Computed values

crystal	space group	system	theory	remark	computed band gap [eV]	measured
Zr3HfTi2Ge2Si	Amm2	-	hybrid DFT (HSE06)	-	0.00	-
Sn₂GeSi₉	P3m1	-	DFT (r2SCAN)	-	0.00	-
Ag₃Al₅	P6̄m2	-	DFT (r2SCAN)	-	0.00	-
InSnI₃	C2/m	-	DFT (PBEsol)	-	1.17	-
CaCdF4	P4/mmm	1 + 1 superlattice	hybrid DFT (HSE06)	-	6.37	-
PbZrO₃	P2₁/m	under 4 GPa	DFT (PBEsol)	-	2.70	-
Pd2Au	C2/c	-	hybrid DFT (HSE06)	-	0.00	-
D03 Mn₃Si	-	-	PBEsol+SOC	doubtful	0.00	band gap = 0 eV (a metal, no gap)
Ba2HgO2Br2	C2/m	-1.2% uniaxial strain along [001]	DSH	-	6.19	-
CsLi2BiBr6	R-3	-0.5% biaxial strain in the (10-10) plane	HSE03	-	4.03	-
RbScZnBr6	P312	-	DFT (PBEsol)	-	2.88	-
MgIn₂HfO₆	R3	uniaxial ε_[112̄0] = -4.5%, ε⊥ = 0	HSEsol	-	4.35	-